Computed values

## Tb3OsO7 (Cmcm)
r2SCAN meta-GGA results
formation energy from the elements: -3.07 eV per atom

## Ga2VO4 (Imma, no. 74)
r2SCAN+U results
formation energy from the elements: -2.17 eV per atom

## LiLa2SbO6 (P21/c, no. 14)
r2SCAN meta-GGA results
formation energy from the elements: -2.87 eV per atom

## BaCl2 (P-62m)
r2SCAN+rVV10 results
formation energy from the elements: -3.03 eV per atom
measured: BaCl2 (Pnma): formation enthalpy -858.5 kJ/mol (298 K, experimental value from the JANAF tables)

## Cd2GeAs4 (Pnma, no. 62)
r2SCAN meta-GGA results
formation energy from the elements: -0.15 eV per atom

## Ca2CuF8 (C2/m, no. 12)
r2SCAN meta-GGA results
formation energy from the elements: -2.88 eV per atom

## Sr2BiFeO6 (P21/c, no. 14)
r2SCAN+U results
formation energy from the elements: -2.19 eV per atom

## V2OF5 (P1, no. 1)
r2SCAN+U results
formation energy from the elements: -3.04 eV per atom

## Sb8S9 (R-3m, no. 166)
r2SCAN+rVV10 results
formation energy from the elements: -0.20 eV per atom

## Y2RuO6 (P21/c, no. 14)
r2SCAN meta-GGA results
formation energy from the elements: -2.55 eV per atom

## YbZn2 (Imma)
r2SCAN meta-GGA results
formation energy from the elements: -0.39 eV per atom

## CoGe2F6 (C2/c, no. 15)
r2SCAN+U results
formation energy from the elements: -2.18 eV per atom

## ordered MgSe0.75S0.25 (Pm-3m, no. 221)
r2SCAN meta-GGA results
formation energy from the elements: -1.50 eV per atom

## Ti3SiN4 (Pm-3m)
r2SCAN meta-GGA results
formation energy from the elements: -1.27 eV per atom

## Y2(CO3)2(C2O4)·2H2O (Cmcm, no. 63)
r2SCAN+rVV10 results
formation energy from the elements: -1.95 eV per atom

## NbSiO4 (I41/amd)
r2SCAN meta-GGA results
formation energy from the elements: -2.81 eV per atom